DFT results

compound  space group  system  observed  theory  remark  result
IrMn7  Fm-3m  -  -  MVS  doubtful: the cells may be in different spin or electronic states, so their differences needn't come from the stated change  magnetic moment per atom 1.53 μB/atom
tetragonal W-Zn-Ga compound WZnGa2  I-4m2, #119  -  -  PBEsol  doubtful: differences from other cells or methods may come from unequal k-meshes, smearings or other settings  bulk modulus B_0 165 GPa
rhombohedral SrPbSSe  R3m, #160  -  -  RPA@r2SCAN  doubtful: it includes the strain energy of another functional's geometry  formation energy per atom -1.55 eV atom⁻¹
tetragonal Au-In compound Au8In  I4/mmm, #139  -  -  PET-OMat-S (machine-learned potential)  without LO-TO splitting  ω_max(Γ) 124 cm^-1
trigonal antimony tritelluride (Sb2Te3)  P-3m1, #164  +3% axial strain in the [1-100] direction  unstrained Sb2Te3 (rhombohedral, R-3m): band gap 0.3 eV  LDA  doubtful: the gap is so narrow that the bands may be crossed or inverted  calculated energy gap 0.14 eV
tetragonal NaCuBi2O2S2  P-4m2, #115  -  -  rev-vdW-DF2  -  volume per atom 17.2 Å^3/atom
Ca2Ag8BiSb  P-4m2  -  -  MACE-MPA-0 (machine-learned potential)  without LO-TO splitting  ω_max(Γ) 171 cm^-1
hexagonal BaPdO3 (barium palladium oxide)  P6_3mc, #186  with the lattice vectors of CaPdO3  -  AM05  doubtful  harmonic average of the effective mass of holes over crystal directions 3.024 mₑ
rhombohedral KNbO3  R3m  -4.5% biaxial strain in the (11-20) plane  unstrained KNbO3 (P4mm): volume 12.98 Å³/atom (diffraction)  r2SCAN+D3(BJ)  -  volume per atom 12.1 Å^3/atom
W3Sn  Pm-3n  -  -  PET-MAD-S 1.6 (machine-learned potential)  -  bulk modulus B_0 217 GPa
monoclinic Rh-Li-Zn-Ga compound RhLiZnGa  Pm, #6  -  -  PBEsol  -  density of electronic states g(E) within roughly 0.2 eV on either side of the Fermi level 0.285 states/eV per atom
orthorhombic Zr2NiSi (zirconium nickel silicide)  Pmma, #51  -  -  PBEsol+DMFT  -  maximum long-time d-shell magnetic moment in the paramagnetic phase 0.058 μB; maximum equal-time d-shell moment 1.038 μB; mass enhancement m*/m 1.071